Simulation summary

r2SCAN gives Pt4Ti4Ge3Si in Pmm2 an E_form of -1.00 eV atom⁻¹.
HSE06 predicts that A15 vanadium-gallium in Pm-3n has a theoretical band gap Eg of 0.00 eV. When it is measured, the band gap is 0 eV (β, Cr3Si type, a metal, no gap).
r2SCAN predicts that BiAgSr in I4_1md (at p = 1 GPa) has a volume of 30.8 Å³/atom. Measurements on BiAgSr (P63/mmc) at ambient pressure find a volume of 29.10 Å³/atom (diffraction).
PET-OMat-S (machine-learned potential) predicts that β-sodium disulfide in P6_3/mmc (ε_biax = +2% in the (0001) plane) has an E(ε) − E(0) of 3.817 meV per atom and an average in-plane stress (tensile positive) of 1.302 GPa.
MS1 predicts that Pb4MgS5 in R-3m has a theoretical band gap Eg of 0.56 eV.
PBEsol gives Pb2ScLiO6 in R3 (+0.8% axial strain in the [11-20] direction) a volume of 12.6 Å³/atom.
r2SCAN gives Nb2SrSe6 in C2/m (remark: doubtful) a mean clamped-ion dielectric constant of 10.11 and a n_avg (long-wavelength limit, mean over directions) of 3.179.
PET-OMAD-S (machine-learned potential) gives Rb2Na2SeTe in P4mm an elastic constant C44 of 9.65 GPa, a Poisson's ratio (Voigt–Reuss–Hill average) of 0.267, a longitudinal sound velocity vl (polycrystalline) of 2.993 km s⁻¹, a S-wave velocity of the polycrystalline material of 1.687 km s⁻¹ and a Debye temperature from elastic wave velocities of 173.6 K.
MACE-MPA-0 (machine-learned potential) gives W2TiCr3 in Amm2 (remark: without LO-TO splitting) a highest-frequency Γ mode without LO–TO splitting of 272 cm-1.
r2SCAN predicts that ZnAgPt2 in P4/mmm (remark: doubtful) has a Fermi-surface average of vF of 10.02 10⁵ m/s.
PET-OMat-S (machine-learned potential) gives Y6AsPS4 in C2/m an E_form of -1.91 eV atom⁻¹.
r2SCAN gives PdIrMg4Ge2 in P-6m2 a theoretical band gap Eg of 0.00 eV.